Relaxed structures from a DFT study of Mo on Si's site in ZrSiO4 (I41/amd)

They can include metastable forms and reference structures, such as a clean host or a free molecule. Learned potentials proposed many of the starting structures, and made any amorphous part.

A periodic cell (MoO64Si15Zr16, charge -1, net moment 3 μB), relaxed in HSE06 with forces of up to 0.25 eV/Å left:
96
Lattice="6.6226 -6.6226 5.988 6.6226 6.6226 5.988 -6.6226 -6.6226 5.988" pbc="T T T"
O -1.211 -1.602 2.657
O 1.212 -1.601 2.658
Si 0 -1.634 3.736
Zr 3.297 1.654 3.82
O 3.307 -2.862 4.164
O 3.329 -0.44 4.173
O 0 -2.878 4.791
O 0 -0.469 4.866
Zr -0.001 -4.968 5.237
Si 3.314 -1.654 5.241
O -4.5 -4.968 5.616
O 4.499 -4.968 5.614
O -2.09 -4.968 5.691
O 2.091 -4.968 5.69
O 4.556 1.655 5.687
O 2.125 1.655 5.817
O 2.104 -1.661 6.316
O 4.53 -1.64 6.307
Si -3.334 -4.968 6.745
Si 3.334 -4.968 6.744
Zr -0.001 -1.672 6.713
Zr 6.624 -1.671 6.66
Zr 6.624 4.981 6.661
O 6.621 -6.252 6.816
O 6.621 -3.682 6.816
Si 3.372 1.655 6.803
O 0.001 -6.174 7.137
O 0.001 -3.761 7.136
O 6.623 0.438 7.172
O 6.623 2.873 7.173
O -3.366 -6.179 7.823
O 3.366 -6.179 7.823
O -3.367 -3.757 7.823
O 3.366 -3.757 7.823
O 3.389 0.43 7.862
O 3.389 2.88 7.862
Zr -3.327 -8.265 8.23
Zr 3.327 -8.264 8.236
Si 0 -4.968 8.228
Mo 6.623 -4.967 8.233
Zr 3.326 -1.671 8.234
Si 6.623 1.655 8.242
O -1.225 -8.2 8.607
O 1.226 -8.2 8.606
O -1.226 -1.736 8.607
O 1.226 -1.735 8.606
O 5.412 -1.711 8.645
O 7.834 -1.712 8.645
O -1.219 -4.968 9.296
O 1.22 -4.968 9.295
O 5.414 1.655 9.331
O 7.831 1.655 9.331
Si 0.001 -8.218 9.665
O 5.339 -4.97 9.651
O 7.908 -4.972 9.652
Si 0 -1.717 9.664
Si 6.623 -1.679 9.724
Zr 3.328 -4.968 9.81
Zr 3.328 1.655 9.757
Zr 9.917 1.655 9.753
O 3.316 -9.486 10.152
O 3.295 -7.061 10.162
O 3.295 -2.874 10.161
O 9.95 -2.874 10.161
O 3.316 -0.45 10.152
O 9.93 -0.45 10.152
O 0 -9.465 10.65
O 0 -0.471 10.651
O 0 -7.034 10.782
O 0 -2.9 10.782
O 6.623 -0.436 10.778
O 6.624 -2.846 10.852
Zr 0 -11.591 11.132
Si 3.309 -8.276 11.228
Zr 0 -4.966 11.227
Si 3.309 -1.659 11.229
Si 9.937 -1.659 11.228
Zr 6.621 -4.97 11.325
O 2.067 -4.967 11.675
O 4.498 -4.967 11.806
O 2.093 -8.263 12.294
O 4.518 -8.284 12.304
O 2.092 -1.673 12.294
O 4.519 -1.652 12.304
O 8.728 -1.652 12.305
O 11.152 -1.673 12.295
Zr 6.622 -1.64 12.699
Si 3.251 -4.967 12.791
O 6.623 -6.206 13.182
O 6.624 -3.729 13.182
O 3.232 -6.194 13.849
O 3.233 -3.742 13.85
Zr 3.297 -8.293 14.22
Si 6.623 -4.968 14.222
O 5.385 -4.967 15.263
O 7.861 -4.967 15.262

A periodic cell (MoO64Si15Zr16, charge -2, net moment 2 μB), relaxed in HSE06:
96
Lattice="6.6226 -6.6226 5.988 6.6226 6.6226 5.988 -6.6226 -6.6226 5.988" pbc="T T T"
O -1.209 -1.634 2.634
O 1.217 -1.596 2.698
Si -0.027 -1.658 3.746
Zr 3.195 1.676 3.718
O 1.292 1.038 3.895
O 3.426 -0.458 4.133
O 3.305 -2.874 4.165
O 0.011 -2.923 4.776
O -0.22 -0.557 4.923
Zr 0.016 -4.991 5.228
Si 3.316 -1.639 5.22
O -2.076 -5.003 5.64
O 4.5 -4.964 5.606
O 2.097 -4.974 5.683
O -4.504 -4.906 5.655
O 4.568 1.687 5.701
O 2.104 1.881 5.848
O 2.08 -1.612 6.27
O 4.506 -1.631 6.316
Si 3.34 -4.952 6.737
Si -3.285 -4.938 6.723
Zr -0.025 -1.696 6.722
Zr 6.61 -1.688 6.661
Zr 6.623 4.995 6.671
Si 3.37 1.72 6.783
O 6.624 -6.232 6.884
O 6.529 -3.662 6.888
O 0.011 -6.191 7.133
O -0.001 -3.775 7.131
O 6.629 0.439 7.152
O 6.646 2.887 7.173
O -3.358 -6.17 7.779
O 3.394 -6.164 7.811
O -3.174 -3.701 7.751
O 3.351 -3.727 7.795
O 3.339 0.468 7.83
O 3.429 2.908 7.894
Zr -3.315 -8.259 8.238
Zr 3.335 -8.249 8.231
Si 0.016 -4.982 8.232
Zr 3.321 -1.64 8.216
Si 6.631 1.653 8.22
Mo 7.012 -4.977 8.306
O -1.211 -8.229 8.588
O 1.236 -8.227 8.614
O -1.213 -1.69 8.622
O 1.231 -1.717 8.607
O 7.831 -1.703 8.623
O 5.393 -1.677 8.661
O -1.197 -4.988 9.3
O 1.251 -4.967 9.278
O 5.424 1.633 9.311
O 7.841 1.638 9.313
O 5.433 -4.895 9.535
Si 0.001 -8.227 9.664
Si 0.014 -1.689 9.678
Si 6.626 -1.694 9.71
Zr 3.331 1.674 9.737
Zr 9.926 1.658 9.739
Zr 3.416 -4.945 9.759
O 3.319 -7.05 10.146
O 3.304 -2.855 10.147
O 9.91 -2.848 10.118
O 3.289 -0.428 10.145
O 9.927 -0.434 10.146
O 3.334 -9.473 10.164
O -0.013 -9.467 10.67
O 0.024 -0.45 10.684
O 0.001 -7.043 10.769
O 0.009 -2.88 10.781
O 6.678 -2.881 10.816
O 6.639 -0.462 10.777
Zr -0.018 -11.566 11.19
Si 3.31 -8.255 11.228
Zr -0.013 -4.968 11.205
Si 9.93 -1.655 11.211
Si 3.308 -1.644 11.218
Zr 6.604 -5.022 11.32
O 2.068 -4.95 11.653
O 4.487 -4.984 11.744
O 2.083 -8.254 12.279
O 4.496 -8.272 12.329
O 2.103 -1.661 12.302
O 11.154 -1.671 12.269
O 4.531 -1.644 12.279
O 8.736 -1.634 12.307
Zr 6.635 -1.662 12.694
Si 3.249 -4.959 12.758
O 6.643 -6.203 13.192
O 6.579 -3.727 13.192
O 3.254 -6.178 13.827
O 3.267 -3.735 13.825
Zr 3.301 -8.282 14.209
Si 6.629 -4.962 14.235
O 5.39 -4.979 15.277
O 7.863 -4.938 15.282

A periodic cell (MoO64Si15Zr16, charge -3, net moment 1 μB), relaxed in HSE06 with forces of up to 0.14 eV/Å left:
96
Lattice="6.6226 -6.6226 5.988 6.6226 6.6226 5.988 -6.6226 -6.6226 5.988" pbc="T T T"
O 1.28 -1.788 2.605
O -1.112 -1.443 2.658
Zr 3.011 1.501 3.742
Si 0.143 -1.3 3.772
O 1.045 0.3 3.79
O 3.466 -0.548 4.112
O 3.332 -2.946 4.196
O 0.164 -2.728 4.774
Zr 0.03 -4.844 5.216
Si 3.316 -1.698 5.228
O -4.485 -4.983 5.575
O 2.11 -4.985 5.66
O 4.532 -5.016 5.666
O -2.076 -4.899 5.699
O 4.553 1.64 5.711
O 2.089 1.692 5.705
O 4.502 -1.659 6.326
O 2.083 -1.581 6.28
Si -3.335 -5.011 6.714
Si 3.325 -4.968 6.742
Zr -0.065 -1.642 6.736
Zr 6.6 -1.619 6.659
Si 3.325 1.684 6.739
Zr 6.672 5.069 6.757
O 6.622 -3.584 6.965
O 0.001 -6.162 7.134
O 6.842 -6.156 7.077
O 0.019 -3.741 7.127
O 6.597 2.91 7.144
O 6.619 0.473 7.177
O -3.318 -6.259 7.74
O 3.321 -6.173 7.826
O -3.668 -3.851 7.814
O 3.311 -3.727 7.777
O 3.307 0.472 7.833
O 3.346 2.904 7.819
Zr -3.304 -8.336 8.204
Zr 3.398 -8.243 8.248
Si -0.024 -4.957 8.229
Zr 3.298 -1.639 8.214
Si 6.627 1.712 8.221
Mo 7.199 -4.718 8.484
O -1.178 -8.265 8.581
O 1.269 -8.209 8.634
O 7.811 -1.679 8.647
O -1.238 -1.683 8.668
O 1.227 -1.66 8.665
O 5.376 -1.59 8.651
O -1.266 -4.916 9.262
O 1.207 -4.943 9.291
O 5.423 1.73 9.325
O 7.851 1.677 9.297
O 5.386 -4.927 9.389
Si 0.022 -8.228 9.67
Zr 3.402 -4.957 9.748
Si -0.002 -1.64 9.724
Si 6.591 -1.597 9.723
Zr 9.955 1.62 9.733
Zr 3.309 1.677 9.713
O 3.347 -9.473 10.129
O 3.317 -2.853 10.109
O 9.911 -2.9 10.135
O 3.338 -7.062 10.19
O 9.936 -0.47 10.151
O 3.341 -0.419 10.153
O -0.006 -9.456 10.702
O -0.029 -7.023 10.761
O 0.003 -2.844 10.801
O 6.616 -2.821 10.777
O -0.004 -0.405 10.763
O 6.632 -0.372 10.784
O 6.024 -7.158 11.075
Zr 6.569 -5.066 11.146
Si 3.315 -8.293 11.246
Zr -0.053 -4.916 11.193
Si 3.338 -1.659 11.2
Si 9.95 -1.697 11.222
Zr 0.013 -11.551 11.278
O 2.04 -4.97 11.665
O 4.464 -4.933 11.691
O 2.06 -8.231 12.266
O 2.127 -1.695 12.261
O 4.551 -1.682 12.267
O 8.745 -1.657 12.302
O 11.167 -1.655 12.301
O 4.417 -8.521 12.424
Si 3.25 -4.999 12.734
Zr 6.652 -1.652 12.693
O 6.667 -6.216 13.25
O 6.621 -3.723 13.158
O 3.284 -6.232 13.8
O 3.297 -3.796 13.824
Zr 3.268 -8.337 14.244
Si 6.632 -4.938 14.225
O 5.4 -4.955 15.293
O 7.857 -4.9 15.293

A periodic cell (MoO64Si15Zr16, charge -2, net moment 4 μB), relaxed in HSE06 with forces of up to 0.19 eV/Å left:
96
Lattice="6.6226 -6.6226 5.988 6.6226 6.6226 5.988 -6.6226 -6.6226 5.988" pbc="T T T"
O -1.209 -1.625 2.652
O 1.226 -1.588 2.682
Si -0.006 -1.641 3.735
O 1.399 1.316 3.777
Zr 3.355 1.647 3.848
O 3.305 -2.876 4.17
O 3.401 -0.457 4.166
O 0.002 -2.891 4.785
O -0.088 -0.496 4.881
Zr -0.018 -4.975 5.241
Si 3.31 -1.656 5.235
O 4.469 -4.998 5.584
O -4.512 -4.943 5.594
O -2.117 -4.967 5.688
O 2.072 -4.974 5.685
O 4.574 1.66 5.701
O 2.13 1.769 5.862
O 2.082 -1.637 6.288
O 4.504 -1.609 6.317
Zr 6.596 -1.678 6.643
Si 3.323 -4.964 6.732
Zr -0.011 -1.677 6.716
Zr 6.618 5.019 6.665
Si -3.373 -4.967 6.76
O 6.376 -3.625 6.816
Si 3.387 1.686 6.817
O 6.569 -6.251 6.856
O 0.004 -6.181 7.135
O -0.004 -3.763 7.136
O 6.632 0.445 7.165
O 6.642 2.884 7.174
O -3.275 -6.205 7.809
O 3.374 -6.177 7.804
O -3.286 -3.737 7.823
O 3.348 -3.732 7.781
O 3.374 0.445 7.859
O 3.433 2.9 7.885
Zr -3.312 -8.26 8.234
Zr 3.337 -8.253 8.231
Si 0.029 -4.972 8.228
Mo 7.038 -4.887 8.189
Zr 3.322 -1.66 8.228
Si 6.625 1.661 8.233
O -1.208 -8.222 8.591
O 1.239 -8.201 8.6
O -1.223 -1.715 8.613
O 1.223 -1.718 8.602
O 7.824 -1.749 8.626
O 5.39 -1.667 8.664
O -1.179 -4.976 9.308
O 1.247 -4.959 9.287
O 5.421 1.647 9.332
O 7.832 1.65 9.325
O 5.375 -4.886 9.555
Si 0.012 -8.216 9.655
Si 0.005 -1.701 9.67
Si 6.619 -1.683 9.712
Zr 9.91 1.65 9.743
Zr 3.435 -4.957 9.77
Zr 3.323 1.665 9.756
O 3.289 -2.862 10.148
O 9.911 -0.457 10.139
O 3.318 -9.476 10.154
O 3.318 -7.058 10.155
O 9.939 -2.876 10.154
O 3.302 -0.439 10.154
O 0.021 -9.462 10.64
O 0.004 -0.454 10.659
O 0.002 -7.032 10.768
O 0.007 -2.886 10.779
O 6.672 -2.868 10.819
O 6.633 -0.449 10.777
Zr -0.037 -11.574 11.167
Si 3.308 -8.269 11.227
Zr 0.04 -4.958 11.222
Si 3.31 -1.655 11.222
Si 9.931 -1.661 11.221
Zr 6.618 -4.994 11.284
O 2.087 -4.962 11.666
O 4.514 -4.988 11.778
O 2.089 -8.274 12.29
O 4.51 -8.283 12.313
O 2.106 -1.655 12.303
O 4.536 -1.673 12.278
O 8.729 -1.65 12.303
O 11.149 -1.675 12.28
Zr 6.633 -1.654 12.693
Si 3.267 -4.969 12.773
O 6.627 -6.203 13.174
O 6.602 -3.729 13.17
O 3.246 -6.193 13.835
O 3.26 -3.744 13.834
Zr 3.299 -8.297 14.216
Si 6.624 -4.963 14.217
O 5.382 -4.971 15.258
O 7.859 -4.951 15.258

A periodic cell (MoO64Si15Zr16, charge +2), relaxed in DD-RSH-CAM:
96
Lattice="6.6226 -6.6226 5.988 6.6226 6.6226 5.988 -6.6226 -6.6226 5.988" pbc="T T T"
O -1.204 -1.645 2.658
O 1.204 -1.644 2.658
Si 0 -1.648 3.741
Zr 3.439 1.655 3.774
O 3.32 -2.864 4.166
O 3.325 -0.438 4.167
O 0 -2.846 4.825
O 0 -0.395 4.779
Zr 0 -4.968 5.24
Si 3.315 -1.653 5.24
O -4.573 -4.968 5.702
O -2.122 -4.968 5.654
O 2.122 -4.968 5.654
O 4.573 -4.967 5.702
O 2.113 1.655 5.685
O 4.541 1.655 5.676
O 2.103 -1.647 6.313
O 4.53 -1.643 6.313
Si -3.32 -4.968 6.739
Si 3.32 -4.968 6.739
Zr 0 -1.68 6.733
Zr 6.623 -1.529 6.706
Zr 6.623 4.839 6.706
Si 3.321 1.655 6.755
O 6.621 -6.27 7.112
O 0 -6.172 7.143
O 0 -3.764 7.143
O 6.624 -3.665 7.115
O 6.623 0.467 7.162
O 6.623 2.843 7.163
O -3.322 -6.172 7.822
O 3.323 -6.171 7.822
O -3.323 -3.764 7.822
O 3.323 -3.764 7.822
O 3.329 0.449 7.828
O 3.329 2.861 7.828
Zr -3.309 -8.282 8.234
Zr 3.309 -8.282 8.234
Si 0 -4.968 8.21
Mo 6.623 -4.968 8.234
Zr 3.309 -1.654 8.234
Si 6.623 1.655 8.258
O -1.206 -8.262 8.64
O 1.206 -8.261 8.64
O -1.206 -1.675 8.64
O 1.206 -1.675 8.64
O 5.419 -1.668 8.646
O 7.827 -1.667 8.646
O -1.187 -4.967 9.306
O 1.188 -4.968 9.305
O 5.419 1.655 9.325
O 7.826 1.654 9.325
O 5.321 -4.968 9.355
O 7.926 -4.971 9.354
Si 0 -8.27 9.713
Si 0 -1.666 9.713
Si 6.623 -1.666 9.729
Zr 3.335 1.655 9.735
Zr 9.91 1.655 9.735
Zr 3.184 -4.968 9.762
O 3.302 -9.487 10.154
O 3.299 -7.061 10.155
O 3.299 -2.875 10.155
O 9.947 -2.875 10.155
O 3.302 -0.448 10.154
O 9.944 -0.448 10.155
O 0 -9.478 10.784
O 0 -7.049 10.792
O 0 -2.886 10.792
O 6.623 -2.919 10.765
O 0 -0.458 10.783
O 6.622 -0.467 10.814
Zr 0 -11.591 11.074
Si 3.308 -8.275 11.228
Zr 0 -4.968 11.228
Si 3.308 -1.66 11.228
Si 9.938 -1.66 11.228
Zr 6.623 -4.968 11.382
O 2.082 -4.968 11.664
O 4.51 -4.968 11.673
O 2.093 -8.266 12.301
O 4.519 -8.27 12.302
O 2.093 -1.669 12.301
O 4.52 -1.666 12.302
O 8.726 -1.665 12.302
O 11.152 -1.67 12.301
Si 3.302 -4.968 12.743
Zr 6.623 -1.633 12.721
O 6.623 -6.176 13.157
O 6.623 -3.759 13.157
O 3.293 -6.174 13.816
O 3.293 -3.762 13.816
Zr 3.314 -8.277 14.222
Si 6.623 -4.968 14.222
O 5.414 -4.968 15.287
O 7.831 -4.968 15.287

A periodic cell (MoO64Si15Zr16, charge +1, net moment 1 μB), relaxed in DD-RSH-CAM with forces of up to 0.16 eV/Å left:
96
Lattice="6.6226 -6.6226 5.988 6.6226 6.6226 5.988 -6.6226 -6.6226 5.988" pbc="T T T"
O -1.196 -1.625 2.648
O 1.212 -1.645 2.669
Si 0.001 -1.653 3.74
Zr 3.393 1.646 3.782
O 3.322 -2.871 4.17
O 3.335 -0.448 4.163
O -0.004 -2.863 4.812
O -0.029 -0.435 4.814
Zr 0.001 -4.971 5.239
Si 3.315 -1.657 5.238
O -2.108 -4.966 5.663
O 2.109 -4.976 5.663
O 4.537 -5 5.663
O -4.536 -4.943 5.662
O 2.119 1.658 5.712
O 4.54 1.65 5.677
O 2.1 -1.649 6.306
O 4.523 -1.637 6.313
Si -3.318 -4.971 6.736
Si 3.319 -4.971 6.736
Zr -0.004 -1.679 6.723
Zr 6.618 -1.579 6.693
Zr 6.627 4.883 6.695
Si 3.332 1.654 6.765
O 6.73 -6.261 7.015
O 6.516 -3.68 7.016
O 0.001 -6.176 7.143
O 0 -3.766 7.144
O 6.623 0.454 7.161
O 6.624 2.849 7.161
O -3.324 -6.183 7.806
O 3.347 -6.168 7.828
O -3.347 -3.775 7.828
O 3.326 -3.759 7.807
O 3.335 0.446 7.836
O 3.343 2.866 7.832
Zr -3.311 -8.282 8.234
Zr 3.318 -8.275 8.232
Si 0.001 -4.971 8.216
Mo 6.623 -4.971 8.232
Zr 3.311 -1.66 8.23
Si 6.623 1.652 8.248
O -1.205 -8.26 8.628
O 1.215 -8.251 8.632
O -1.213 -1.691 8.631
O 1.206 -1.683 8.628
O 7.819 -1.694 8.636
O 5.411 -1.674 8.657
O -1.197 -4.971 9.302
O 1.198 -4.97 9.302
O 5.419 1.652 9.321
O 7.827 1.65 9.32
O 7.914 -5.08 9.448
O 5.332 -4.863 9.449
Si 0.003 -8.262 9.698
Si -0.002 -1.68 9.699
Si 6.623 -1.667 9.728
Zr 9.916 1.647 9.742
Zr 3.331 1.657 9.74
Zr 3.231 -4.967 9.769
O 3.316 -9.48 10.144
O 9.931 -0.462 10.144
O 3.304 -7.062 10.159
O 3.288 -2.87 10.151
O 9.942 -2.88 10.159
O 3.301 -0.448 10.158
O 0.006 -9.476 10.751
O -0.001 -7.054 10.787
O 0.002 -2.888 10.788
O 6.652 -2.885 10.801
O -0.005 -0.466 10.751
O 6.627 -0.458 10.801
Zr 0 -11.593 11.113
Si 3.307 -8.278 11.226
Zr 0 -4.972 11.225
Si 3.309 -1.662 11.226
Si 9.939 -1.664 11.226
Zr 6.623 -4.972 11.338
O 2.084 -4.969 11.664
O 4.505 -4.977 11.701
O 2.091 -8.274 12.293
O 4.51 -8.286 12.308
O 2.101 -1.683 12.301
O 4.523 -1.671 12.294
O 8.737 -1.656 12.307
O 11.155 -1.668 12.293
Zr 6.628 -1.64 12.713
Si 3.292 -4.974 12.753
O 6.622 -6.181 13.155
O 6.624 -3.761 13.154
O 3.28 -6.185 13.821
O 3.288 -3.766 13.824
Zr 3.305 -8.289 14.22
Si 6.623 -4.971 14.22
O 5.413 -4.972 15.285
O 7.833 -4.97 15.285

A periodic cell (MoO64Si15Zr16, net moment 2 μB), relaxed in DD-RSH-CAM with forces of up to 0.21 eV/Å left:
96
Lattice="6.6226 -6.6226 5.988 6.6226 6.6226 5.988 -6.6226 -6.6226 5.988" pbc="T T T"
O -1.204 -1.623 2.661
O 1.205 -1.622 2.662
Si 0 -1.651 3.74
Zr 3.345 1.655 3.805
O 3.311 -2.859 4.166
O 3.329 -0.446 4.169
O 0 -2.868 4.807
O -0.001 -0.456 4.834
Zr 0.001 -4.969 5.24
Si 3.315 -1.653 5.241
O -4.513 -4.968 5.648
O 4.513 -4.967 5.647
O -2.1 -4.967 5.673
O 2.1 -4.968 5.673
O 4.544 1.655 5.685
O 2.125 1.655 5.758
O 2.107 -1.657 6.313
O 4.523 -1.639 6.311
Si -3.317 -4.968 6.74
Si 3.318 -4.968 6.74
Zr 0 -1.67 6.723
Zr 6.622 -1.625 6.675
Zr 6.622 4.935 6.675
Si 3.347 1.655 6.784
O 6.621 -6.265 6.927
O 6.623 -3.669 6.926
O 0 -6.17 7.145
O 0 -3.766 7.144
O 6.623 0.45 7.166
O 6.623 2.861 7.167
O -3.345 -6.173 7.819
O 3.345 -6.173 7.819
O -3.347 -3.764 7.819
O 3.346 -3.763 7.819
O 3.358 0.441 7.848
O 3.358 2.868 7.848
Zr -3.318 -8.273 8.231
Zr 3.319 -8.272 8.233
Si 0 -4.967 8.225
Mo 6.623 -4.967 8.234
Zr 3.318 -1.664 8.233
Si 6.623 1.655 8.243
O -1.212 -8.232 8.62
O 1.213 -8.232 8.62
O -1.213 -1.703 8.62
O 1.214 -1.703 8.621
O 5.418 -1.69 8.649
O 7.827 -1.69 8.648
O -1.206 -4.968 9.301
O 1.207 -4.968 9.301
O 5.42 1.655 9.324
O 7.825 1.655 9.324
O 5.326 -4.969 9.542
O 7.921 -4.972 9.542
Si 0 -8.243 9.685
Si 0 -1.692 9.685
Si 6.623 -1.663 9.728
Zr 3.324 1.655 9.747
Zr 9.921 1.654 9.748
Zr 3.28 -4.967 9.792
O 3.312 -9.483 10.154
O 3.295 -7.068 10.157
O 3.295 -2.867 10.157
O 9.95 -2.868 10.158
O 3.312 -0.453 10.155
O 9.933 -0.453 10.155
O 0 -9.466 10.709
O 0 -0.469 10.709
O 0 -7.046 10.784
O 0 -2.888 10.784
O 6.624 -2.86 10.819
O 6.623 -0.445 10.794
Zr -0.001 -11.591 11.133
Si 3.308 -8.276 11.228
Zr 0 -4.966 11.227
Si 3.308 -1.66 11.229
Si 9.937 -1.66 11.228
Zr 6.623 -4.968 11.325
O 2.079 -4.968 11.673
O 4.499 -4.968 11.746
O 2.1 -8.262 12.299
O 4.515 -8.281 12.302
O 2.099 -1.673 12.299
O 4.516 -1.656 12.301
O 8.73 -1.656 12.301
O 11.145 -1.674 12.299
Zr 6.623 -1.643 12.707
Si 3.276 -4.967 12.771
O 6.623 -6.187 13.166
O 6.623 -3.748 13.166
O 3.264 -6.181 13.835
O 3.264 -3.755 13.837
Zr 3.305 -8.286 14.223
Si 6.623 -4.968 14.221
O 5.404 -4.967 15.278
O 7.841 -4.967 15.278

A periodic cell (MoO64Si15Zr16, charge -1, net moment 3 μB), relaxed in DD-RSH-CAM with forces of up to 0.16 eV/Å left:
96
Lattice="6.6226 -6.6226 5.988 6.6226 6.6226 5.988 -6.6226 -6.6226 5.988" pbc="T T T"
O -1.205 -1.601 2.659
O 1.206 -1.601 2.659
Si 0 -1.64 3.735
Zr 3.301 1.655 3.83
O 3.307 -2.855 4.165
O 3.327 -0.444 4.174
O 0 -2.873 4.791
O 0 -0.48 4.862
Zr 0.001 -4.968 5.24
Si 3.315 -1.653 5.24
O -4.489 -4.968 5.619
O 4.489 -4.968 5.619
O -2.095 -4.968 5.689
O 2.095 -4.968 5.689
O 4.55 1.655 5.691
O 2.138 1.655 5.818
O 2.113 -1.661 6.315
O 4.523 -1.641 6.305
Si -3.328 -4.968 6.745
Si 3.328 -4.968 6.745
Zr 0.001 -1.676 6.713
Zr 6.622 -1.667 6.65
Zr 6.622 4.978 6.65
O 6.622 -6.252 6.806
O 6.622 -3.683 6.805
Si 3.373 1.655 6.807
O 0 -6.168 7.137
O 0 -3.767 7.137
O 6.623 0.446 7.171
O 6.623 2.865 7.172
O -3.367 -6.173 7.821
O 3.367 -6.173 7.821
O -3.367 -3.762 7.821
O 3.368 -3.762 7.821
O 3.387 0.437 7.864
O 3.387 2.873 7.865
Zr -3.325 -8.265 8.235
Zr 3.325 -8.265 8.233
Si 0 -4.968 8.227
Mo 6.623 -4.966 8.234
Zr 3.325 -1.671 8.234
Si 6.623 1.655 8.241
O -1.218 -8.204 8.603
O 1.218 -8.203 8.604
O -1.218 -1.732 8.604
O 1.218 -1.732 8.604
O 5.417 -1.712 8.647
O 7.828 -1.713 8.646
O -1.209 -4.968 9.296
O 1.21 -4.968 9.297
O 5.423 1.655 9.331
O 7.823 1.655 9.331
Si 0 -8.217 9.661
O 5.338 -4.969 9.663
O 7.908 -4.97 9.663
Si 0 -1.718 9.661
Si 6.623 -1.673 9.722
Zr 3.322 -4.968 9.817
Zr 3.33 1.655 9.755
Zr 9.915 1.655 9.756
O 3.316 -9.477 10.153
O 3.296 -7.068 10.162
O 3.296 -2.868 10.162
O 9.949 -2.868 10.162
O 3.316 -0.458 10.153
O 9.93 -0.458 10.153
O 0.001 -9.453 10.65
O 0.001 -0.483 10.65
O 0 -7.041 10.777
O 0 -2.895 10.777
O 6.623 -2.835 10.848
O 6.622 -0.441 10.779
Zr 0 -11.59 11.124
Si 3.308 -8.276 11.228
Zr 0 -4.968 11.228
Si 3.308 -1.66 11.228
Si 9.937 -1.66 11.228
Zr 6.623 -4.969 11.332
O 2.073 -4.968 11.678
O 4.485 -4.968 11.806
O 2.1 -8.264 12.294
O 4.51 -8.283 12.303
O 2.1 -1.672 12.294
O 4.51 -1.652 12.303
O 8.735 -1.652 12.303
O 11.146 -1.672 12.293
Zr 6.623 -1.638 12.701
Si 3.25 -4.968 12.795
O 6.623 -6.197 13.18
O 6.623 -3.738 13.18
O 3.236 -6.186 13.852
O 3.236 -3.75 13.853
Zr 3.297 -8.294 14.223
Si 6.623 -4.968 14.222
O 5.393 -4.968 15.264
O 7.852 -4.968 15.264

A periodic cell (MoO64Si15Zr16, charge -2, net moment 2 μB), relaxed in DD-RSH-CAM with forces of up to 0.25 eV/Å left:
96
Lattice="6.6226 -6.6226 5.988 6.6226 6.6226 5.988 -6.6226 -6.6226 5.988" pbc="T T T"
O -1.206 -1.632 2.644
O 1.21 -1.597 2.698
Si -0.023 -1.663 3.746
Zr 3.197 1.674 3.719
O 1.272 1.096 3.882
O 3.394 -0.468 4.135
O 3.307 -2.869 4.167
O 0.01 -2.921 4.774
O -0.178 -0.566 4.923
Zr 0.015 -4.989 5.227
Si 3.312 -1.644 5.223
O -2.081 -5.002 5.641
O 4.494 -4.965 5.609
O -4.491 -4.917 5.645
O 2.103 -4.974 5.685
O 4.571 1.686 5.717
O 2.117 1.841 5.857
O 2.092 -1.627 6.28
O 4.505 -1.63 6.308
Zr 6.614 -1.677 6.648
Si 3.341 -4.956 6.738
Si -3.285 -4.94 6.72
Zr -0.018 -1.698 6.719
Zr 6.622 5.005 6.67
Si 3.376 1.71 6.791
O 6.624 -6.222 6.881
O 6.547 -3.658 6.863
O 0.011 -6.18 7.134
O 0 -3.781 7.134
O 6.635 0.452 7.154
O 6.649 2.885 7.176
O -3.184 -3.703 7.739
O -3.348 -6.159 7.782
O 3.385 -6.163 7.807
O 3.356 -3.737 7.794
O 3.35 0.47 7.842
O 3.424 2.896 7.896
Zr -3.321 -8.256 8.239
Zr 3.337 -8.253 8.231
Si 0.015 -4.98 8.234
Zr 3.327 -1.645 8.215
Si 6.633 1.657 8.22
Mo 6.977 -4.949 8.297
O -1.206 -8.219 8.587
O 1.226 -8.219 8.606
O -1.204 -1.695 8.618
O 1.224 -1.715 8.61
O 7.828 -1.705 8.626
O 5.404 -1.679 8.659
O -1.189 -4.984 9.302
O 1.243 -4.965 9.278
O 5.434 1.636 9.311
O 7.835 1.639 9.314
O 5.419 -4.922 9.55
Si 0.001 -8.221 9.657
Si 0.013 -1.691 9.677
Si 6.628 -1.691 9.709
Zr 3.333 1.669 9.739
Zr 9.926 1.657 9.744
Zr 3.407 -4.952 9.768
O 3.316 -7.061 10.148
O 3.306 -2.851 10.15
O 9.913 -2.844 10.119
O 3.295 -0.442 10.146
O 9.93 -0.442 10.148
O 3.331 -9.468 10.164
O -0.009 -9.453 10.657
O 0.017 -0.461 10.684
O 0.002 -7.045 10.764
O 0.009 -2.872 10.781
O 6.671 -2.873 10.812
O 6.638 -0.466 10.775
Zr -0.015 -11.566 11.188
Si 3.312 -8.259 11.226
Zr -0.016 -4.962 11.205
Si 9.931 -1.658 11.21
Si 3.31 -1.647 11.22
Zr 6.6 -5.024 11.326
O 2.072 -4.953 11.66
O 4.475 -4.983 11.753
O 2.094 -8.251 12.277
O 4.495 -8.267 12.322
O 2.11 -1.661 12.299
O 11.146 -1.673 12.269
O 4.523 -1.647 12.281
O 8.742 -1.643 12.301
Zr 6.633 -1.659 12.691
Si 3.246 -4.96 12.764
O 6.632 -6.192 13.192
O 6.582 -3.734 13.191
O 3.253 -6.17 13.833
O 3.262 -3.744 13.83
Zr 3.303 -8.284 14.206
Si 6.628 -4.959 14.234
O 5.402 -4.975 15.281
O 7.851 -4.944 15.283
